We ran HSE06+D3(BJ) on Zn substituting for Al (site 3 of 5) in GaAl5P3As3 [P3m1] (1 in 20) (remark: doubtful) and found that its net spin magnetization integrated over the cell is 0.000 μ_B and its highest spin moment of any atom is 0.000 μ_B.
We ran DFT (LDA) on the (100) surface of MgAlB4 [Immm] (6.1 Å film) and found that its calculated energy gap is 0.0 eV. In experiments on bulk MgAlB4 (phase not stated), the band gap is 0 eV (a metal, no gap).
We ran DFT (LDA) on LaYAl2O6 [R32] (remark: doubtful: the cell and its end members may not have kept one structure) and found that its energy of mixing ΔE_mix (reference states: LaAlO3 and YAlO3, both in space group R-3c) is 16.91 meV/atom.
When MnP-type PdSi (010) (d_slab = 5.2 Å) is calculated with PET-OMat-S (machine-learned potential), the specific surface energy is 1.2 J/m^2.
When Al3In5Ga2As10 [Pm, #6] is calculated with SCAN (remark: doubtful: it includes the strain energy of another functional's geometry), the energy of mixing ΔE_mix (reference states: In4GaAs5 and Al4GaAs5, both in space group R3m) is 6.406 meV/atom.
When β-SnF2 [P212121, #19] is calculated with HSE06@PBE, the calculated min. direct gap is 4.812 eV.
When the (001) surface of delta′-Ti2N [I41/amd] (4.4 Å film) is calculated with DFT-PBE, the work function is 3.3 eV.
When 3C-SiC (110) (13.9 Å film with H-terminated surfaces) is calculated with DFT-PBE, the calculated min. direct gap is 1.787 eV. In the lab, bulk SiC (3C, F-43m) shows a smallest direct gap of 5.8 eV (X5v-X1c critical point transition, assigned with band calculation, reflectivity).
We ran AM05 on the neutral silicon vacancy (site 1 of 2) in SiO2 [P21, #4] (36-atom supercell, O-rich conditions) (remark: doubtful: it includes the strain energy of another functional's geometry) and found that its energy of formation is 7.4 eV.
When a sheet of PdPtSe2S2 [P-1, #2] (1L) is calculated with rev-vdW-DF2, the mean nearest-neighbor separation is 2.302 angstrom, the out-of-plane distance between the outermost atoms is 1.709 angstrom, the unit-cell parameter a is 5.537 angstrom and the b is 5.656 angstrom.
When the (111) surface of AuBi2 [Fm-3m] (8.2 Å film) is calculated with r2SCAN+D4 (remark: doubtful: it includes the strain energy of another functional's geometry), the specific surface energy is 0.6 J/m^2.
We ran DFT-HSE06 on a neutral Te-on-Se antisite in a sheet of WSeTe (36-atom cell) (remark: doubtful) and found that its ionization potential is 5.6 eV.
When a sheet of CrGaS2Br2 [Pmm2, #25] (thickness of 2 layers) is calculated with DFT (LDA), the highest spin moment of any atom is 3.099 μ_B.
When Cr2Te3 [R-3, #148] is calculated with PET-OMat-S (machine-learned potential), the volume is 25 Å³ per atom. In experiments on Cr2Te3 (P-31c), the volume is 24.27 Å³/atom (diffraction).
When a sheet of ScNbSe4 [P2/m, #10] (thickness of 2 layers) is calculated with PBE+D3(BJ), the energy of cleavage is 0.6 J/m^2.
When antifluorite Na2Se [Fm-3m, #225] is calculated with DFT-PBE, the calculated energy gap is 2.0 eV.
When TaMoS2Se2 [R3m, #160] is calculated with r2SCAN+D3(BJ), the D(E) averaged from about 0.4 eV below to about 0.4 eV above EF is 0.332 states/eV per atom.
When graphite (C) [P63/mmc, #194] is calculated with DFT (LDA), the volume is 9 Å³ per atom. As measured, it has a volume of 8.82 Å³/atom (diffraction).
When TiNiSi2 (001) [Pmmn, #59] (d_slab = 14.5 Å) is calculated with PW91, the work function is 3.6 eV.
When a sheet of InI [Cmcm, #63] (thickness of 3 layers) is calculated with HSE06@PBE, the ionization potential is 5.0 eV.
When a neutral C vacancy (next to 3 Si and 1 Ta) in TaNbSi2C4 [P3m1] (32-atom cell, from the pure elements) is calculated with DFT-PBEsol, the energy of formation is 1.8 eV.
We ran DFT-PBE on antimony replacing germanium (site 1 of 6) in Ge6Si [P-1, #2] (on 1 of 24 sublattice sites) (remark: doubtful) and found that its substitution energy is 0.7 eV.
We ran r2SCAN+D3(BJ) on a sheet of BiSbSeTe2 [R3m, #160] (thickness of 3 layers) (remark: doubtful) and found that its electron affinity is 4.4 eV.
When Ti2CN [R-3m, #166] is calculated with vdW-DF2, the D(E) averaged from about 0.4 eV below to about 0.4 eV above EF is 0.324 states/eV per atom.